First-principles data

3R-MoSe2, under biaxial strain of +0.75% in the (0001) plane by LDA (VWN) => hole effective mass m_h* harmonically averaged over directions 0.829 m0; vs expt.: MoSe2 (P63/mmc): hole mass 0.6 m_e (monolayer, 80 K, micro-ARPES)
Ta6CAsN4 (Pm) by DFT (PBE) => mean density of states in a window of roughly ±0.4 eV centred on E_F 0.209 states/eV per atom
orthorhombic CoPtPdMn (No. 47) by DFT (PBE) => unit-cell edge length a 3.750 angstrom, length of lattice vector b 3.843 angstrom, cell parameter along the c axis 3.861 angstrom, ρ_calc 12.39 g cm⁻³, avg. NN distance r_NN 2.685 angstrom, shortest center-to-vertex distance in the Co coordination polyhedron 2.685 angstrom
diamond-cubic Si, P = 8 GPa by GFN1-xTB (tight binding) => mean atomic volume 20 Å³/atom; vs expt.: Si (Fd-3m) at ambient pressure: volume 20.02 Å³/atom (298 K, diffraction)
CuBiOTe (P4/nmm) by r2SCAN meta-GGA => mean atomic volume 20 Å³/atom
orthorhombic LiCaNi2Ga2 (No. 63) by DFT (PBE) => unit-cell edge length a 9.630 angstrom, length of lattice vector b 7.902 angstrom, cell parameter along the c axis 5.139 angstrom
triclinic As2S3 (No. 2), -0.75% uniaxial deformation along [100] by MACE-MPA-0+D3(BJ) (machine-learned potential) (remark: doubtful: a label or description may not fit the structure that was computed) => mean atomic volume 24 Å³/atom; vs expt.: unstrained As2S3 (P-1): volume 24.42 Å³/atom (diffraction)
CdHgSeTe (Pmm2) by PET-OMAD-S (machine-learned potential) => mean atomic volume 31 Å³/atom
WZ InP by DFT (PBEsol) => m_e* 0.05 m0; vs expt.: InP (P63mc): electron mass 0.078 m_e (nanostructure, along c, magneto-photoluminescence up to 29 T)
cubic Cu3SbS4 (No. 217) by rSCAN => ΔE_f 0.2 eV atom⁻¹; vs expt.: Cu3SbS4 (I-42m): formation enthalpy -0.259 eV/atom (298 K, EMF)
trigonal In2CS (No. 156), under biaxial strain of +2% in the (0001) plane by DFT (PBEsol) => energy relative to the unstrained structure 8.537 meV atom⁻¹, mean in-plane stress σ_∥ (positive = tensile) 3.297 GPa
hexagonal MnNiP (No. 189), under biaxial strain of -1.6% in the (0001) plane by PET-OMat-S (machine-learned potential) => energy relative to the unstrained structure 2.932 meV atom⁻¹, mean in-plane stress σ_∥ (positive = tensile) -3.105 GPa
wurtzite AlP (P63mc) by DFT (PBE) => theoretical lowest direct band-gap energy E_dir 2.345 eV; vs expt.: AlP (F-43m): smallest direct gap 3.62 eV
cubic Rb4SnS4 (No. 215) by PET-MAD-S 1.6 (machine-learned potential) => mean atomic volume 34 Å³/atom; vs expt.: Rb4SnS4 (P-43n): volume 33.81 Å³/atom (294 K, diffraction)
monoclinic W3Ta5 (No. 10) by PET-MAD-S 1.6 (machine-learned potential) (remark: without LO-TO splitting) => top zone-centre optical mode 157 cm-1
Ba2CaWS6 (I4/m), -3% biaxial strain in the (001) plane, other dimensions held by DFT (PBEsol) (remark: doubtful: the gap is so narrow that the bands may be crossed or inverted) => theoretical band-gap energy 0.1 eV
trigonal LaAgOS (No. 156), [1-100], [0001] shear strain component = +4.5% by PW91 => theoretical band-gap energy 0.2 eV
tetragonal Hf4NbN5 (No. 139) by DFT (PBE) => unit-cell edge length a 3.186 angstrom, cell parameter along the c axis 22.65 angstrom, ρ_calc 12.66 g cm⁻³, avg. NN distance r_NN 2.236 angstrom
monoclinic ordered InP0.2As0.8 (No. 8) by GFN1-xTB (tight binding) => G_VRH 15.89 GPa, E_VRH 43.50 GPa
orthorhombic Hf3CN2 (No. 63) by r2SCAN meta-GGA => mean atomic volume 12 Å³/atom
orthorhombic ordered ZnS0.2Se0.6Te0.2 (No. 44), under biaxial strain of -1.5% in the (001) plane by DFT-LDA => mean atomic volume 22 Å³/atom
tetragonal TiNbCN (No. 123) by WC (remark: doubtful: it includes the strain energy of another functional's geometry) => ΔE_f -1.2 eV atom⁻¹
rock-salt LuBi, +0.8% uniaxial deformation along [111] by DFT (PBEsol) => lowest zone-center optical phonon frequency (negative if imaginary) 119.0 cm-1
S (P3121) by DFT (PBE) => lowest zone-center optical phonon frequency (negative if imaginary) 57.17 cm-1
tetragonal ordered SnS0.5Se0.5 (No. 129) by DFT-LDA (remark: doubtful: the k-points may have missed a band edge, or a crossing of bands) => theoretical lowest direct band-gap energy E_dir 0.515 eV
orthorhombic HfFe6Ga6 (No. 71), under biaxial strain of +3% in the (001) plane by LAK => mean density of states in a window of roughly ±0.4 eV centred on E_F 0.378 states/eV per atom, spin polarization near the Fermi level 2.56 %, maximum local spin moment 2.594 Bohr magnetons
chalcopyrite MgSiP2 by DFT (PBEsol) => hole effective mass m_h* harmonically averaged over directions 0.337 m0, G_VRH 31.77 GPa, E_VRH 83.54 GPa, C11 123.2 GPa, C12 54.17 GPa
SnMgO2 (P4mm) by rev-vdW-DF2 => mean atomic volume 18 Å³/atom
orthorhombic perovskite ScAlO3, under biaxial strain of +1.5% in the (010) plane by mBJ => theoretical lowest direct band-gap energy E_dir 5.657 eV
cubic LaInO3 (No. 221) by HSEsol => theoretical lowest direct band-gap energy E_dir 4.492 eV
trigonal ordered In0.25Ga0.25Al0.5Sb (No. 156), biaxially strained by -3% in the (0001) plane, cell otherwise fixed by PET-MAD-S 1.6 (machine-learned potential) => energy relative to the unstrained structure 21.79 meV atom⁻¹, mean in-plane stress σ_∥ (positive = tensile) -4.019 GPa
trigonal ordered TaMoS3.5Se0.5 (No. 156) by PET-OMat-S (machine-learned potential) (remark: doubtful: it includes the strain energy of another functional's geometry) => ΔE_f -0.9 eV atom⁻¹